CsSbS6 (P21/c): theory against experiment

### Band gap
| source | value | notes |
|---|---|---|
| HSE06 | 2.31 eV | calculated |
| r²SCAN+rVV10 | 1.80 eV | calculated |
| experiment | 2.25 eV | experimental gap quoted from McCarthy and Kanatzidis |